DFT results

Crystal & Symmetry & System & Method & Remark & Result & measured \\
\hline
trigonal PdNi3GeSi & No. 156 & - & r2SCAN+rVV10 & - & density of states N(E) averaged over approximately E_F ± 0.2 eV 0.534 states/eV per atom & - \\
trirutile NiTa2O6 & - & - & HSE12s & - & largest on-site spin moment 1.793 Bohr magnetons & ordered moment = 1.6 μB (for Ni, 1.5 K, neutron powder diffraction) \\
orthorhombic PrGeSi(110) surface & No. 74 & 4.3 Å thick film & PBEsol & doubtful & mean NN distance 2.614 Å; film thickness measured between the outermost atomic centers 2.970 Å; shortest nearest-neighbor distance 2.366 Å & - \\
trigonal GdYPd6In & No. 156 & - & LDA+U & doubtful: it includes the strain energy of another functional's geometry & mixing energy relative to Gd2Pd6In and Y2Pd6In in the P-3m1 structure -0.064 meV atom⁻¹ & - \\
rhombohedral In7AsSb6 & No. 160 & V_In^{×} center (site 7 of 7), supercell size: 42 atoms, reference: pure elements & PBEsol & - & formation enthalpy 2.36 eV & - \\
rhombohedral Hf3Ru4Al & No. 166 & Al_Hf^{×} center (14-fold site), supercell size: 32 atoms, reference: pure elements & HSE06 & doubtful: it includes the strain energy of another functional's geometry & formation enthalpy 0.81 eV & - \\
monoclinic In3Ga4AlAs8 & No. 8 & V_In^{×} center (site 1 of 3), supercell size: 32 atoms, reference: pure elements & vdW-DF2 & doubtful: it includes the strain energy of another functional's geometry & formation enthalpy 1.56 eV & - \\
Ba2Sn2S5O & I4/mmm & - & AM05 & - & E_f -1.23 eV atom⁻¹ & - \\
trigonal TaSi2 & No. 153 & Co_Ta center, substitution level 1/9 & r2SCAN+rVV10 & - & substitution energy 2.40 eV & - \\
Pt5Cu & Cmmm & - & PBEsol & - & volume per atom 14.5 Å^3/atom & - \\
orthorhombic RaAg2SiSe4(001) surface & No. 23 & 4.2 Å thick film & PBEsol & - & calculated direct band gap 2.218 eV & - \\
Ti6Bi2N & - & (0001)-oriented film, thickness: approx. 14 Å, indexing: ordered cell, substitution: Sb for outermost Bi & LDA & - & density of states N(E) averaged over approximately E_F ± 0.2 eV 1.291 states/eV per atom; largest on-site spin moment 0.000 Bohr magnetons & - \\
Cd3ZnS4 & R3m & - & HISS & - & calculated direct band gap 2.695 eV & - \\
monoclinic CsVCl6 & No. 12 & - & HSE03 & - & calculated band-gap energy 1.82 eV & - \\
inverse Heusler Mn2CoGe & F-43m & (110) surface, 4.0 Å film & PBEsol & - & density of states N(E) averaged over approximately E_F ± 0.2 eV 0.775 states/eV per atom; largest on-site spin moment 3.669 Bohr magnetons & - \\
cubic Mn3Rh(111) surface & No. 221 & 8.2 Å thick film & HISS & - & WF 4.65 eV & - \\